DFT results

* Na3AsS4 (No. 217): PET-MAD-S 1.6 (machine-learned potential) formation energy per atom -0.9 eV atom⁻¹
* Sr2GaTaO6 (No. 87): PBE (remark: doubtful: it includes the strain energy of another functional's geometry) formation energy per atom -2.8 eV atom⁻¹
* ordered Sr0.25Ca0.75Mg2 (No. 156): PET-MAD-S 1.6 (machine-learned potential) formation energy per atom -0.1 eV atom⁻¹
* TaNbAs2SbP (No. 8): PET-OMat-S (machine-learned potential) formation energy per atom -0.4 eV atom⁻¹
* PdPb2 (I4/mcm): LDA (remark: doubtful: it includes the strain energy of another functional's geometry) formation energy per atom -0.2 eV atom⁻¹
* InSb2Se4Br (No. 12): PBE+D3(BJ) formation energy per atom -0.5 eV atom⁻¹
* Mn3Sn (No. 194): PBE (remark: doubtful: it includes the strain energy of another functional's geometry) formation energy per atom 0.3 eV atom⁻¹
* HfZrAl6 (I4mm): PBEsol formation energy per atom -0.5 eV atom⁻¹
* Na2TaNbO6 (R3): MACE-MPA-0+D3(BJ) (machine-learned potential) formation energy per atom -2.7 eV atom⁻¹
* Nb6HgSn (No. 200): SevenNet-l3i5 (machine-learned potential) formation energy per atom 0.0 eV atom⁻¹
* Sc2GaN3 (No. 164): PBE (remark: doubtful: it includes the strain energy of another functional's geometry) formation energy per atom -1.3 eV atom⁻¹
* Zn3SiSe (No. 156), two-dimensional crystal, number of layers: 1: rev-vdW-DF2 formation energy per atom 0.1 eV atom⁻¹
* Ta5NbN6 (No. 189): LDA (remark: doubtful: it includes the strain energy of another functional's geometry) formation energy per atom -1.8 eV atom⁻¹
* Sn4GeC3 (No. 215): PBEsol formation energy per atom 0.8 eV atom⁻¹
* B2 RhAl (Pm-3m): PBEsol (remark: doubtful: it includes the strain energy of another functional's geometry) formation energy per atom -1.1 eV atom⁻¹; vs measured: formation enthalpy = -212.7 kJ/mol (powder, direct synthesis calorimetry)
* GaAlS3 (No. 9): PET-MAD-S 1.6 (machine-learned potential) formation energy per atom -1.1 eV atom⁻¹
* ordered InTe0.5Se0.5 (No. 186): MACE-MPA-0+D3(BJ) (machine-learned potential) formation energy per atom -0.4 eV atom⁻¹
* ZnSe (No. 136): PBE formation energy per atom -0.7 eV atom⁻¹; vs measured: ZnSe (F-43m): formation enthalpy = -163.18 kJ/mol
* NbMo3Te8 (Pm): LDA (remark: doubtful: it includes the strain energy of another functional's geometry) formation energy per atom -0.3 eV atom⁻¹
* In4AsN3 (No. 215): LDA formation energy per atom 0.0 eV atom⁻¹
* ordered Mg0.5Zn0.5O (No. 26): PBE formation energy per atom -2.1 eV atom⁻¹
* InGa3PSb3 (R3m): r2SCAN (remark: doubtful: it includes the strain energy of another functional's geometry) formation energy per atom -0.2 eV atom⁻¹
* Ga4AlAs5 (Imm2): r2SCAN formation energy per atom -0.5 eV atom⁻¹
* K4P3 (Cmcm): r2SCAN+D3(BJ) (remark: doubtful: it includes the strain energy of another functional's geometry) formation energy per atom -0.5 eV atom⁻¹
* Sn2Pt2Se3S5, two-dimensional crystal: SevenNet-l3i5 (machine-learned potential) formation energy per atom -0.3 eV atom⁻¹
* Sn2PtS2Se4 (Cm): PBE+D3(BJ) formation energy per atom -0.4 eV atom⁻¹
* MgZnGe4O10 (No. 38): r2SCAN formation energy per atom -1.9 eV atom⁻¹
* NbSe2 (No. 194): PBE+D3(BJ) formation energy per atom -0.9 eV atom⁻¹
* Sn4TeS5Se2, two-dimensional crystal: PBEsol formation energy per atom -0.4 eV atom⁻¹
* In2SbBi (P4mm): r2SCAN (remark: doubtful: it includes the strain energy of another functional's geometry) formation energy per atom 0.0 eV atom⁻¹
* La3NbO7 (No. 63): r2SCAN (remark: doubtful: it includes the strain energy of another functional's geometry) formation energy per atom -3.6 eV atom⁻¹
* In4AlGaP4As2 (Cm): revPBE+D3(BJ) formation energy per atom -0.2 eV atom⁻¹